CTaW in P3m1; r²SCAN (remark: without LO-TO splitting); highest zone-center phonon: 661 cm-1
wurtzite gallium antimonide in P63mc, ε_biax = -3% in the (10-10) plane, all other strains zero; PET-OMAD-S (machine-learned potential) (remark: without LO-TO splitting); highest zone-center phonon: 232 cm-1 [lab value: GaSb (F-43m): highest zone-centre phonon = 226 cm⁻¹ (by Raman scattering, on a bulk sample)]
ordered Mg0.5Zn0.5O in R-3m, ε_biax = +2.4% in the (0001) plane, all other strains zero; GGA-PBEsol (remark: without LO-TO splitting); highest zone-center phonon: 504 cm-1
rocksalt magnesia, +3% (111) biaxial strain; GGA-PBE (remark: without LO-TO splitting); highest zone-center phonon: 320 cm-1 [lab value: unstrained MgO (rocksalt, Fm-3m): highest zone-centre phonon = 396 cm⁻¹ (single crystal, 300 K, infrared spectroscopic ellipsometry)]
HfN2V in P-6m2; PET-OMat-S (machine-learned potential) (remark: without LO-TO splitting); highest zone-center phonon: 664 cm-1
ordered K0.5Na0.5HS in Pm, -0.5% (001) biaxial strain; r²SCAN (remark: without LO-TO splitting); highest zone-center phonon: 2650 cm-1
cubic potassium hexachlorostannate(IV), +0.75% (001) biaxial strain; PET-MAD-S 1.6 (machine-learned potential) (remark: without LO-TO splitting); highest zone-center phonon: 313 cm-1 [lab value: unstrained K2SnCl6 (Fm-3m): highest zone-centre phonon = 322 cm⁻¹ (powder, Raman spectroscopy)]
TaLuS2 in P-6m2; GGA-PBE (remark: without LO-TO splitting); highest zone-center phonon: 397 cm-1
ordered Sc0.25In0.25Al0.5N in I-4, ε_biax = +2% in the (001) plane, all other strains zero; GGA-PBE (remark: without LO-TO splitting); highest zone-center phonon: 623 cm-1
Mg2Hg2OF6 in Pmmn; SevenNet-l3i5 (machine-learned potential) (remark: without LO-TO splitting); highest zone-center phonon: 519 cm-1
NbS2Te2W, sheet; PET-OMat-S (machine-learned potential) (remark: without LO-TO splitting); highest zone-center phonon: 357 cm-1
ordered Ta0.5Nb0.5Sb in Imm2; GGA-PBEsol (remark: without LO-TO splitting); highest zone-center phonon: 243 cm-1
Ge3Hf3N8 in Pm; PET-OMat-S (machine-learned potential) (remark: without LO-TO splitting); highest zone-center phonon: 850 cm-1
Li2PdSe2 in Immm; SevenNet-l3i5 (machine-learned potential) (remark: without LO-TO splitting); highest zone-center phonon: 417 cm-1
HfMoO5 in Pm; PET-OMat-S+D3(BJ) (machine-learned potential) (remark: without LO-TO splitting); highest zone-center phonon: 820 cm-1
CaCu5-type SrCu5 in P6/mmm; GGA-PBEsol (remark: without LO-TO splitting); highest zone-center phonon: 256 cm-1
Al2GeO5 in Pnma; MACE-MPA-0+D3(BJ) (machine-learned potential) (remark: without LO-TO splitting); highest zone-center phonon: 1027 cm-1
naquite (iron monosilicide), +1% (111) biaxial strain; PET-MAD-S 1.6 (machine-learned potential) (remark: without LO-TO splitting); highest zone-center phonon: 463 cm-1 [lab value: unstrained FeSi (cubic B20, P213): highest zone-centre phonon = 454 cm⁻¹ (single crystal, 4 K, far-infrared reflectivity)]
Ag2NbO6V in R3; PET-OMat-S (machine-learned potential) (remark: without LO-TO splitting); highest zone-center phonon: 822 cm-1
fluorite-type CoSi2 in Fm-3m, -2% biaxial strain in the (001) plane; LDA (remark: without LO-TO splitting); highest zone-center phonon: 371 cm-1
anatase titania, -1% (001) biaxial strain; Buckingham (force field) (remark: without LO-TO splitting); highest zone-center phonon: 865 cm-1 [lab value: unstrained TiO2 (anatase, I41/amd): highest zone-centre phonon = 639 cm⁻¹ (powder, Raman)]
hcp copper in P63/mmc, -2.4% (11-20) biaxial strain; ADP (force field) (remark: without LO-TO splitting); highest zone-center phonon: 288 cm-1
LaAlH6 in R-3m, +1% biaxial strain in the (0001) plane, other dimensions held; MACE-MPA-0+D3(BJ) (machine-learned potential) (remark: without LO-TO splitting); highest zone-center phonon: 1631 cm-1
AgAlCu in P3m1, under an applied pressure of 9 GPa; MACE-MPA-0 (machine-learned potential) (remark: without LO-TO splitting); highest zone-center phonon: 314 cm-1
GeSi2 in Imm2, -0.8% (001) biaxial strain; r²SCAN (remark: without LO-TO splitting); highest zone-center phonon: 492 cm-1
ordered Ga0.5Al0.5As in P3m1, -2.4% (0001) biaxial strain; GGA-PBEsol (remark: without LO-TO splitting); highest zone-center phonon: 370 cm-1
cubic barium titanium oxide in Pm-3m; GGA-PBE (remark: without LO-TO splitting); highest zone-center phonon: 452 cm-1 [lab value: BaTiO3 (P4mm): highest zone-centre phonon = 515 cm⁻¹ (single crystal, Raman)]
ordered Sc0.25In0.75N in Pm-3m, ε_biax = -4.5% in the (001) plane, all other strains zero; GGA-PBEsol (remark: without LO-TO splitting); highest zone-center phonon: 612 cm-1
ordered Ba0.5Ca0.5ZrO3 in Pmm2; MACE-MPA-0 (machine-learned potential) (remark: without LO-TO splitting); highest zone-center phonon: 731 cm-1
Ca2Se2Te3Zn3 in R3m; PET-OMAD-S (machine-learned potential) (remark: without LO-TO splitting); highest zone-center phonon: 266 cm-1
AlInSb2 in P-4m2, +1.5% uniaxial strain along [001], other dimensions held; PET-OMAD-S (machine-learned potential) (remark: without LO-TO splitting); highest zone-center phonon: 298 cm-1
ordered MgS0.25Te0.75 in P-4m2, +0.75% (001) biaxial strain; PET-OMat-S (machine-learned potential) (remark: without LO-TO splitting); highest zone-center phonon: 300 cm-1